Computed values

Q: What does AM05 give for substitutional Si on the As site (Si_As) in hexagonal As1 K1 Zn1 in P6̄m2 (1 of 12 replaced)?
A: The computed largest Eg near the Fermi energy is 0.365 eV and the computed E_LUMO − E_HOMO is 0.000 eV.

Task: estimate the DFT-r2SCAN result for monoclinic Lu1 O6 Pb2 Sb1 in C2/m.
Answer: computed largest Eg near the Fermi energy 2.821 eV and computed E_LUMO − E_HOMO 2.821 eV

Task: estimate the PBE0 result for substitutional As on the S site (As_S) in tetragonal B1 Cu2 In1 S4 in I4̄ (1 of 20 replaced) (remark: doubtful).
Answer: computed largest Eg near the Fermi energy 1.360 eV

Q: What does r2SCAN+D3(BJ)-ATM give for orthorhombic lanthanum gallate?
A: The computed largest Eg near the Fermi energy is 4.396 eV and the computed E_LUMO − E_HOMO is 4.396 eV.
In experiments on it, the band gap is 4.4 eV (orthorhombic perovskite).

Q: What does vdW-DF2 give for substitutional N on the As site (N_As) (next to 2 B) in orthorhombic As4 B1 Ga1 In2 in Pmm2 (1 of 16 replaced)?
A: The computed largest Eg near the Fermi energy is 0.214 eV and the computed E_LUMO − E_HOMO is 0.000 eV.

Q: What does DFT-HSE06 give for monoclinic Ag4 Cd2 Se1 Sn2 Te7 in Cm (intermediate pair)?
A: The computed largest Eg near the Fermi energy is 0.576 eV, the computed E_LUMO − E_HOMO is 0.576 eV and the E_int of the pair (< 0 for attraction) is -0.003 eV.

Q: What does WC give for hexagonal Ba1 O9 Si4 in P6̄c2?
A: The computed largest Eg near the Fermi energy is 4.412 eV and the computed E_LUMO − E_HOMO is 4.412 eV.

Task: estimate the DFT-HSE06 result for substitutional Cd on the Au site (Cd_Au) in monoclinic rubidium tetrachloroaurate in C2/c (1 of 6 replaced).
Answer: computed largest Eg near the Fermi energy 2.183 eV, computed E_LUMO − E_HOMO 1.108 eV, net spin magnetization integrated over the cell 1 Bohr magnetons and maximum local spin moment 0.208 Bohr magnetons
As measured, undoped RbAuCl4 (layered ABX4 type, monoclinic, C2/c) has an optical gap of 2.37 eV (powder absorption spectroscopy).

Q: What does DFT (LDA) give for Al5PAsSb3 in R3m?
A: The computed largest Eg near the Fermi energy is 0.281 eV and the computed E_LUMO − E_HOMO is 0.281 eV.

Q: What does DD-r2SCANH give for orthorhombic zinc telluride in Pmmn?
A: The computed largest Eg near the Fermi energy is 2.419 eV and the computed E_LUMO − E_HOMO is 2.419 eV.
In the lab, ZnTe (F-43m) shows a band gap of 2.26 eV.

Task: estimate the r2SCAN0 result for Al substituting for Ga (site 2 of 2) in InGa3As2Sb2 in C2 (1 in 12).
Answer: computed largest Eg near the Fermi energy 1.792 eV and computed E_LUMO − E_HOMO 1.792 eV

Q: What does TASK give for Se substituting for Ag in AgNCO in P21/m (1 in 8)?
A: The computed largest Eg near the Fermi energy is 2.632 eV and the computed E_LUMO − E_HOMO is 0.105 eV.